First-principles data

HfPdZn2 (F-43m) | WC | calculated electronic band gap: 0.00 eV
VW3N4 (Amm2, No. 38), in the unit cell of TaW3N4 | HSE03+SOC | DOS near E_F (about ±0.2 eV): 0.469 states/eV per atom
BaCdAu2Ag (F222, No. 22) | HSE | DOS near E_F (about ±0.4 eV): 0.361 states/eV per atom
CaReBr5Cl (P1, No. 1) | r²SCAN+rVV10 (remark: not the ground state) | volume: 30.3 Å^3/atom
In3GaSe2S2 (R3m, No. 160), +1% (0001) biaxial strain | rVV10 | lowest ω_opt(Γ) (< 0 if imaginary): 21.10 cm-1
PbZn4SSe4 (R3m, No. 160), in the unit cell of CdZn4SSe4 | HSE12s | calculated electronic band gap: 1.44 eV
Ti2GaAl3 (Cmmm, No. 65) | GGA-PBEsol | longitudinal sound velocity v_l (polycrystalline): 7.144 km s⁻¹ | transverse sound velocity v_t of the polycrystalline aggregate: 4.327 km s⁻¹ | Debye temperature derived from elastic moduli: 572.0 K
In2AlN3 (P3m1), -1.5% uniaxial strain along [0001], other dimensions held | revM11 | calculated smallest direct gap: 6.910 eV
In4N3Sb (Pmm2) | r²SCAN | ΔE_f: 0.10 eV/atom
Pt2S2SeTe (Pm, No. 6) | rVV10 | volume: 21.3 Å^3/atom
AuNbF6 (Fm-3m, No. 225) | GGA-PBEsol | volume: 20.7 Å^3/atom
Se4I4Br3Cl (P1, No. 1) | r²SCAN+D3(BJ) | volume: 36.9 Å^3/atom
Ba2RuAlO6 (Fm-3m), +4.5% shear strain between [110] and [001] | HSE12 (remark: not the ground state) | calculated electronic band gap: 2.46 eV
Mo3WO12 (Cm, No. 8), +2.4% (001) biaxial strain | r²SCAN | volume: 14.2 Å^3/atom
Ba2ZrNbO6 (Fm-3m, No. 225) | optB88-vdW | volume: 14.4 Å^3/atom
VCuN (P4/nmm, No. 129), under 12 GPa | r²SCAN | lattice parameter a: 2.803 Å | unit-cell parameter c: 7.345 Å | density: 7.394 g cm⁻³ | avg. NN distance r_NN: 1.948 Å | average V-site bond length (5 nearest neighbors): 1.989 Å
CdIn2GeSb2As2 (Fmm2, No. 42) | GGA-PBEsol | compression modulus: 50 GPa
CaGe2Zn2 (I4/mmm, No. 139) | r²SCAN+SOC | ΔE_f: -0.37 eV/atom
Mg3Nb2O8 (C2/m, No. 12) | r²SCAN | static k value: 8.5
CdCl2 (P3m1, No. 156) | DD-r²SCANH | calculated smallest direct gap: 6.579 eV; vs measured: CdCl2 (R-3m): band gap = 6.4 eV (single crystal, near-normal-incidence reflectance)
SrCoAl6 (P4/mmm, No. 123) | GGA-PBEsol | lowest ω_opt(Γ) (< 0 if imaginary): 97.91 cm-1 | e-ph resistivity at 300 K (I ∥ ab): 11.77 micro-ohm cm | 300 K lattice-scattering resistivity along c: 22.91 micro-ohm cm | electron-phonon coupling strength λ: 0.291 | 300 K electron mean free path: 10.47 nm
TaWPt6 (P-6m2, No. 187) | mBEEF | volume: 14.9 Å^3/atom
TiGeO4 (I-4m2, No. 119), -1.2% (110) biaxial strain | HSE | lowest ω_opt(Γ) (< 0 if imaginary): 192.6 cm-1
YCu3Zn2 (Cmmm, No. 65) | r²SCAN | ΔE_f: -0.30 eV/atom